{"compound": "W3Re", "space_group": "P2/m, #10", "system": "+1% biaxial strain in the (001) plane", "method": "PET-MAD-S 1.6 (machine-learned potential)", "cell volume per atom [Å^3/atom]": 15.8}
{"compound": "rocksalt tin monotelluride", "method": "SevenNet-l3i5 (machine-learned potential)", "cell volume per atom [Å^3/atom]": 33.0, "observed": "volume = 31.55 Å³/atom (diffraction)"}
{"compound": "W8CoNiSi2", "space_group": "P422, #89", "system": "-4.5% biaxial strain in the (001) plane, other dimensions held", "method": "MACE-MPA-0 (machine-learned potential)", "strain-induced change in total energy [meV atom⁻¹]": 168.0, "mean biaxial stress (tension positive) [GPa]": -49.93}
{"compound": "CsCl-type CoFe", "method": "AM05", "near-Fermi-level density of states (DOS, window half-width ≈ 0.2 eV) [states/eV per atom]": 0.755, "DOS spin polarization near EF [%]": -64.87, "G_Hill [GPa]": 101.1, "Hill Young's modulus EH [GPa]": 262.6, "elastic constant C11 [GPa]": 294.4, "elastic constant C12 [GPa]": 178.6}
{"compound": "awaruite (Ni3Fe)", "system": "+2% biaxial strain in the (001) plane", "method": "EAM (force field)", "cell volume per atom [Å^3/atom]": 11.2, "observed": "unstrained Ni3Fe (Pm-3m): volume = 11.14 Å³/atom (diffraction)"}
{"compound": "Zr3TiZn8", "space_group": "R3m, #160", "method": "DFT (r2SCAN)", "calculated bandgap [eV]": 0.00}
{"compound": "beta-germanium(IV) nitride", "system": "-2.4% biaxial strain in the (0001) plane", "method": "DFT-PBEsol", "strain along the (0001) plane normal [%]": 1.265}
{"compound": "rocksalt niobium mononitride", "method": "DFT-PBEsol", "near-Fermi-level density of states (DOS, window half-width ≈ 0.2 eV) [states/eV per atom]": 0.479, "Fermi velocity averaged over the Fermi surface [10⁵ m/s]": 8.446, "G_Hill [GPa]": 136.9, "Hill Young's modulus EH [GPa]": 361.6, "elastic constant C11 [GPa]": 714.9, "elastic constant C12 [GPa]": 146.4, "observed": "shear modulus = 165 GPa (Voigt average of elastic constants measured by neutron scattering), Young's modulus = 400 GPa (sound velocity), C11 = 608 GPa (295 K, neutron scattering), C12 = 134 GPa (295 K, neutron scattering)"}
{"compound": "B20 RuGe", "space_group": "P213", "system": "at 8 GPa", "method": "DFT (r2SCAN)", "cell volume per atom [Å^3/atom]": 13.8}
{"compound": "BaSrZr2O6", "space_group": "Pmm2, #25", "method": "DFT-PBEsol", "heat of formation [eV/atom]": -3.38}
{"compound": "Zr2FePt3", "space_group": "R-3m", "system": "+5.4% shear strain between [0001] and [1-100]", "method": "MACE-MPA-0 (machine-learned potential)", "strain-induced change in total energy [meV atom⁻¹]": 10.28, "τ [GPa]": 3.553}
{"compound": "Sr2Zr2OSe5", "space_group": "Amm2", "system": "at 4.5 GPa", "method": "DFT (r2SCAN)", "remark": "doubtful: so small a gap may close between the k-points", "calculated bandgap [eV]": 0.04}
{"compound": "SiGe", "space_group": "C2/c, #15", "method": "optB88-vdW", "remark": "doubtful: it includes the strain energy of another functional's geometry", "heat of formation [eV/atom]": 0.03}
{"compound": "KScTi2O6", "space_group": "Amm2, #38", "method": "DFT-PBEsol", "calculated bandgap [eV]": 2.49}
{"compound": "TiWGe2Si2", "space_group": "C2, #5", "method": "DFT-PBEsol", "heat of formation [eV/atom]": -0.35}
{"compound": "Sc3AlN4", "space_group": "P4/mmm, #123", "method": "PET-OMat-S (machine-learned potential)", "heat of formation [eV/atom]": -1.71}